DFT results

crystal; space group; case; functional; remark; result; experimental value
Pt2Sn2S5Se3; Pm; neutral V(S) center (site 5 of 5), 24-atom cell; B3PW91; doubtful; calculated widest band gap in the vicinity of the Fermi level 0.966 eV; -
β-gadolinium molybdate; P-42_1m; N(O) center (site 3 of 4), 1 in 24; DFT-HSE06; -; "calculated widest band gap in the vicinity of the Fermi level 2.139 eV; calculated E_LUMO − E_HOMO 2.123 eV; net magnetic moment of the simulation cell (spin only) 29 μ_B; largest atomic spin magnetic moment 6.928 μ_B"; -
WMn2Ba3O9; P-3m1; Mg(Mn) center, 1 in 4; r²SCAN+rVV10; -; "calculated widest band gap in the vicinity of the Fermi level 0.305 eV; calculated E_LUMO − E_HOMO 0.305 eV"; -
CaGa4O7; C2/c; V substituting for Ga (site 2 of 2), 1 in 8; DFT-HSE06; -; "calculated widest band gap in the vicinity of the Fermi level 2.296 eV; calculated E_LUMO − E_HOMO 2.296 eV; net magnetic moment of the simulation cell (spin only) 2 μ_B; largest atomic spin magnetic moment 1.556 μ_B"; -
chalcopyrite magnesium silicon arsenide; I-42d; Lu(Mg) center, 1 in 16; DFT-PBEsol; -; "calculated widest band gap in the vicinity of the Fermi level 1.048 eV; calculated E_LUMO − E_HOMO 0.000 eV"; undoped MgSiAs2 (I-42d): band gap 1.83 eV
CaSrNF; R3m; S(F) center, 1 in 13; TM; -; "calculated widest band gap in the vicinity of the Fermi level 1.625 eV; calculated E_LUMO − E_HOMO 0.000 eV"; -
Zr2S3Se; -; P substituting for S (site 1 of 3) in a sheet, 1 in 18; DFT-HSE06; -; "calculated widest band gap in the vicinity of the Fermi level 1.431 eV; calculated E_LUMO − E_HOMO 0.000 eV"; -
AgFeF4; Cmcm; -; HSE12s; not the ground state; "calculated widest band gap in the vicinity of the Fermi level 4.113 eV; calculated E_LUMO − E_HOMO 4.113 eV; largest atomic spin magnetic moment 4.339 μ_B"; -
ordered GaTe0.25S0.75; P3m1; neutral Te(S) center (site 1 of 3), 32-atom cell; HSE06+D3(BJ); -; "calculated widest band gap in the vicinity of the Fermi level 0.994 eV; calculated E_LUMO − E_HOMO 0.994 eV"; -
ordered Sr0.25Ca0.75O; Pm-3m; Bi(Sr) center, 1 in 4; DFT (LDA); doubtful: the moment doesn't fit the electron count, so bands are partly filled on this k-mesh; "calculated widest band gap in the vicinity of the Fermi level 2.380 eV; calculated E_LUMO − E_HOMO 0.000 eV"; -
KMgCuS2; P2/c; neutral Cu vacancy, 40-atom cell; DFT-PBEsol; doubtful: it relaxed to a cell whose proportions differ from the given one's by over 8%; "calculated widest band gap in the vicinity of the Fermi level 1.766 eV; calculated E_LUMO − E_HOMO 0.584 eV"; -
wurtzite-stannite HgCu2SiS4; -; -; SCAN; -; "calculated widest band gap in the vicinity of the Fermi level 0.657 eV; calculated E_LUMO − E_HOMO 0.657 eV"; -
Ga6InP3As4; Cm; Sn(Ga) center (site 1 of 6), 1 in 18; DFT-HSE06; doubtful: the k-mesh, or the interpolation on it, may be too coarse; calculated widest band gap in the vicinity of the Fermi level 0.714 eV; -
Fe2CsS3; C2/m; -; DFT-HSE06; -; "calculated widest band gap in the vicinity of the Fermi level 2.423 eV; calculated E_LUMO − E_HOMO 2.423 eV; largest atomic spin magnetic moment 3.194 μ_B"; -
anti-K2NiF4-type Bi2Ca4O; -; As(Bi) center, 1 in 10; r²SCAN0; -; "calculated widest band gap in the vicinity of the Fermi level 2.374 eV; calculated E_LUMO − E_HOMO 2.374 eV"; -
TaLaBa2O6; R-3; -; DFT-HSE06; -; "calculated widest band gap in the vicinity of the Fermi level 5.140 eV; calculated E_LUMO − E_HOMO 5.140 eV"; -
La3SO3; R-3; neutral Cu interstitial, 28-atom cell; DFT-HSE06; doubtful: a hybrid seldom loses a moment, so this one has probably kept a false state from its start; "calculated widest band gap in the vicinity of the Fermi level 2.351 eV; calculated E_LUMO − E_HOMO 0.000 eV; net magnetic moment of the simulation cell (spin only) 0.125 μ_B; largest atomic spin magnetic moment 0.031 μ_B"; -
ReRb2FCl5; I4mm; neutral V(F) center, 36-atom cell; DFT-PBEsol; doubtful; calculated widest band gap in the vicinity of the Fermi level 0.615 eV; -
InCu2ScO4; C2/m; Sr(Sc) center, 1 in 4; HISS; -; "calculated widest band gap in the vicinity of the Fermi level 1.806 eV; calculated E_LUMO − E_HOMO 0.998 eV; net magnetic moment of the simulation cell (spin only) 1 μ_B; largest atomic spin magnetic moment 0.465 μ_B"; -
wolframite-type MgWO4; P2/c; Co substituting for W, 25% Co; DFT-r2SCAN; doubtful; calculated widest band gap in the vicinity of the Fermi level 0.903 eV; undoped MgWO4 (P2/c): band gap 4.95 eV (77 K, excitation threshold of thermally stimulated luminescence)
BaLaCuS2Se; Cmcm; neutral Se-on-S antisite, 36-atom cell; B3PW91; -; "calculated widest band gap in the vicinity of the Fermi level 2.726 eV; calculated E_LUMO − E_HOMO 2.726 eV"; -
brownmillerite dicalcium aluminate; -; Mo(Al) center (6-fold site), 1 in 8; HSE03; -; "calculated widest band gap in the vicinity of the Fermi level 2.635 eV; calculated E_LUMO − E_HOMO 2.635 eV; net magnetic moment of the simulation cell (spin only) 3 μ_B; largest atomic spin magnetic moment 1.806 μ_B"; -
Cd3Pb4S5Te2; Cm; Cl(S) center (site 2 of 5), 10% Cl; DFT-HSE06; -; "calculated widest band gap in the vicinity of the Fermi level 1.137 eV; calculated E_LUMO − E_HOMO 0.000 eV"; -
Ga2Sr3As4; C2/c; neutral V(Ga) center, 36-atom cell; GW (G0W0@r²SCAN); -; calculated widest band gap in the vicinity of the Fermi level 0.635 eV; -